Simulation summary

- aluminum(III) oxide (Al2O3) in No. 148, biaxially strained by +1.6% in the (0001) plane: PBEsol volume 9.3 Å3/atom; vs expt.: unstrained Al2O3 (R-3c): volume = 8.53 Å³/atom (diffraction)
- V6CN2 in No. 149: r²SCAN (remark: doubtful: it includes the strain energy of another functional's geometry) E_form -0.95 eV atom⁻¹
- Zr3TaSi3Ge in No. 6: vdW-DF-cx (remark: doubtful: the cells may differ in a second way, such as a distortion that only some of them made, so their differences needn't come from the stated change) density of electronic states g(E) within roughly 0.2 eV on either side of the Fermi level 0.400 states/eV per atom
- GaIn3As4 in No. 38: PBE volume 28.4 Å3/atom
- silver tetraiodobismuthate (AgBiI4) in No. 74, [100], [001] shear strain component = +3%: vdW-DF (remark: doubtful) direction-averaged hole mass mh (harmonic mean) 1.327 m₀
- Ti2CGa MAX phase in P63/mmc: r²SCAN density of electronic states g(E) within roughly 0.2 eV on either side of the Fermi level 0.324 states/eV per atom
- bismuth(III) oxybromide (BiOBr) in No. 62: r2SCAN+D3(BJ) (remark: without LO-TO splitting) highest phonon wavenumber at q = 0 (without LO–TO splitting) 496 cm-1
- ZrGe3O8 in P2/m: HSE03 computed band gap 2.68 eV
- carbon (C), isolated sheet, in-plane uniaxial ε = -1%, ⊥ shortest lattice translation: PBEsol work function 4.28 eV
- TiKOSe in No. 25: r²SCAN magnetic moment per atom 0.25 μB per atom
- perovskite potassium trifluoronickelate, biaxially strained by -1.5% in the (001) plane: HSE06 maximum local spin moment 1.747 μ_B; vs expt.: unstrained KNiF3 (perovskite, Pm-3m): ordered moment = 1.9 μB (for Ni, neutron diffraction)
- Ge3Si3N8 in No. 146, biaxially strained by -1.2% in the (10-10) plane: HSE06@PBE computed band gap 4.46 eV
- NiWTi2Si4 in No. 6: PET-OMat-S (machine-learned potential) lowest Γ-point phonon frequency excluding acoustic modes (imaginary reported as negative) 105.5 cm-1
- ZrHf2CN in No. 160, biaxially strained by -0.5% in the (0001) plane: PBEsol computed band gap 0.00 eV
- AlGa2N3 in No. 119: LDA single-crystal elastic constant C13 155.8 GPa, single-crystal elastic constant C33 284.8 GPa, single-crystal elastic constant C44 164.7 GPa, polycrystalline Poisson's ratio ν (Hill average) 0.259, empirically predicted hardness HV 17.38 GPa, vL (polycrystal) 8.160 km/s
- SnHfSe4 in No. 164: PBE+D3(BJ) volume 25.0 Å3/atom